Simulation summary

Ga4Sr3O9 (P-1); r²SCAN0; calculated direct band gap: 5.84 eV; crystal density: 4.76 g/cm^3; energy above the lowest-energy combination of other phases: -9 meV/atom
Zn7SrO8(21-30) surface (P3m1); r²SCAN; γ_surf: 0.74 J m⁻²
Ga2HgGeAs4(211) surface (I-42m); r²SCAN+rVV10; γ_surf: 0.82 J m⁻²
Nb3Sc2Ge3 (Amm2); r²SCAN; calculated E_gap: 0.00 eV
InCdAgS3 (Cm); derived from AMSET without the carriers' screening of phonons (r²SCAN's bands fitted to HSE06's, with spin-orbit coupling), and from the phonons' Boltzmann equation (r²SCAN+rVV10); figure of merit zT at 600 K and optimal hole doping, with κ_l scaled from its 300 K value: 0.68
ZnCu2GeTeS3 (P1), temperature: 900, bands: hse06, carriers: electrons, doping: 19; strained cells' stresses (r²SCAN+rVV10); longitudinal elastic constant c_l (input to AMSET): 121 GPa
Ba3BO3As (P6_3/mmc); HSE; calculated E_gap: 2.30 eV
AuLuO2 (R-3m); r²SCANh, of the electrons alone, at long wavelengths; linear birefringence: 0.149; index of refraction: 2.262
Sr8Ni (Fm-3m); r²SCAN; formation energy from the elements: 0.00 eV/atom
RuCo2Sc6 (Immm); r²SCAN; formation energy from the elements: -0.25 eV/atom
breyite (CaSiO3) (P-1); r²SCAN; mean atomic volume: 12.5 Å^3/atom; vs experiment: volume 12.56 Å³/atom (diffraction)
AlZnAsS (R3m); a model fitted to full electron-phonon transport (PBEsol, on bands fitted to HSE06's); (S²σ)_max for electrons: 6.1 μW/(cm K²)
Zn2SrO3 (Cmc2_1); r²SCAN, harmonic; lowest Γ-point optical phonon frequency (r2SCAN, negative if imaginary): 80 1/cm; max. phonon frequency at q = 0 (r2SCAN, without NAC): 571 1/cm; r2SCAN minimum phonon frequency ω_min over cell-doubling modes (< 0 if imaginary): 15 1/cm; softest unstable phonon frequency calculated with the r2SCAN functional (negative, or 0 if there is none): 0 1/cm; max. phonon freq. (r2SCAN): 579 1/cm; first moment of the normalized r2SCAN phonon density of states: 286 1/cm
Ag2HgGeSeS3 (Pmn21), start: r²SCAN, carriers: electrons; G₀W₀@r²SCAN, with spin-orbit coupling where it matters, at 300 K; m*_DOS (electrons, G0W0): 0.13 m0
Co2BaSi2O7 (C2/c); r²SCAN+U; K_0: 66 GPa
CdCu2SiTe2S2(001) surface (Fmm2); r²SCAN (remark: may be polar); γ_surf: 0.70 J m⁻²